| Crystal | Symmetry | System | Functional | Remark | Result | measured |
|---|---|---|---|---|---|---|
| (0 0 1)-oriented Hf3S4 surface | C2/m, no. 12 | t_film = 11.2 Å | GGA-PBE | doubtful: it includes the strain energy of another functional's geometry | E_surf 0.44 J/m2 | - |
| Cu | - | substitutional Mn dopant, 1/27 substitution | DFT-LDA | - | N(E) within ~0.4 eV of EF 0.333 states/eV per atom; DOS spin polarization near EF -19.27 %; total spin magnetic moment of the cell 3.466 Bohr magnetons; maximum local spin moment 3.278 Bohr magnetons | - |
| (10-10)-oriented ScOs2 surface | P63/mmc, no. 194 | t_film = 8.9 Å | r2SCAN meta-GGA | - | N(E) within ~0.2 eV of EF 1.076 states/eV per atom | - |
| (11-20)-oriented rhombohedral Bi surface | R-3m, no. 166 | t_film = 9.2 Å | DFT-LDA | - | E_vac − EF 4.13 eV | Bi (rhombohedral, R-3m): work function 4.4 eV (photoelectric) |
| Pb2SSe | R-3m, no. 166 | - | GGA-PBEsol | - | formation energy per atom -0.54 eV per atom | - |
| ZrSSe | Cm | - | MACE-MPA-0 (machine-learned potential) | doubtful: it includes the strain energy of another functional's geometry | formation energy per atom -1.43 eV per atom | - |
| SnGeSb4Te8 | C2/m | sheet, 1 layer | DFT-LDA | - | ionization potential (IP) 4.99 eV | - |
| (11-20)-oriented LiIr surface | P-6m2, no. 187 | t_film = 5.3 Å | GGA-PBEsol | - | N(E) within ~0.2 eV of EF 0.762 states/eV per atom | - |
| (11-20)-oriented CuPt-ordered InGaAs2 surface | - | t_film = 4.2 Å | GGA-PBE | doubtful: it includes the strain energy of another functional's geometry | E_surf 0.38 J/m2 | - |
| LaAc | P4/mmm | - | r2SCAN meta-GGA | doubtful | Voigt-Reuss-Hill Poisson ratio ν_VRH 0.267; polycrystalline shear wave velocity 1.317 km s⁻¹; Debye temperature (elastic) 126.1 K | - |
| NaSn2 | C2/m, no. 12 | neutral Sn vacancy defect (site 5 of 5), calculated in a cell of 24 atoms | GGA-PBEsol | - | N(E) within ~0.4 eV of EF 0.294 states/eV per atom | - |
| MoSi3C4 | P3m1, no. 156 | neutral Si-on-Mo antisite defect, 32-atom host supercell, chemical potentials taken from the elemental phases | GGA-PBEsol | - | ΔEf -1.08 eV | - |
| TaSnS3Se | Pm, no. 6 | 2D form, 1 monolayer | optB88-vdW | - | formation energy per atom -0.72 eV per atom | - |
| Cd3Hg3S3Te2Se | P31m | - | PBE+D3(BJ) | doubtful: it includes the strain energy of another functional's geometry | formation energy referenced to the P3m1 phases of CdHgSTe and CdHgSSe -1.101 meV per atom | - |
| (1 1 0)-oriented CoNiSi2 surface | Pmc21, no. 26 | t_film = 8.2 Å | r2SCAN meta-GGA | doubtful: it includes the strain energy of another functional's geometry | E_surf 1.91 J/m2 | - |
| MgCd3O4 | Pm, no. 6 | - | WC | - | calculated band gap 0.28 eV | - |
| (0 0 1)-oriented Cd2As3I surface | C2/c, no. 15 | t_film = 11.7 Å | GGA-PBEsol | - | conduction band minimum below the vacuum level 4.79 eV | - |
| Ga4PAs3 | Pm, no. 6 | - | GGA-PBEsol | - | calculated widest DOS gap near the Fermi level EF 0.682 eV; calculated HOMO-LUMO gap 0.682 eV | Ga4PAs3 (alloy, F-43m): band gap 1.72 eV (film, photoluminescence) |
| NbNiSi | F-43m, no. 216 | - | GGA-PBEsol | doubtful | N(E) within ~0.4 eV of EF 0.829 states/eV per atom | - |
| Ge3Si | R3m | (11-20) surface, 12.0 Å film, hydrogen-capped | GGA-PBE | - | calculated minimum vertical band gap 0.932 eV | - |
| (10-10)-oriented HfN surface | P63/mmc, no. 194 | t_film = 8.1 Å | r2SCAN meta-GGA | doubtful: it includes the strain energy of another functional's geometry | E_surf 2.26 J/m2 | - |
| (0 0 1)-oriented eta-AuSn4 surface | Ccce, no. 68 | t_film = 6.7 Å | GGA-PBE | - | E_vac − EF 3.98 eV | - |
| HfZrTi2Si8 | Cm, no. 8 | neutral Hf self-interstitial, calculated in a cell of 24 atoms | r2SCAN meta-GGA | - | largest displacement magnitude among host-lattice atoms 2.217 Å | - |
| (10-10)-oriented NiPt surface | R-3m, no. 166 | t_film = 6.2 Å | DFT-LDA | - | E_vac − EF 5.61 eV | - |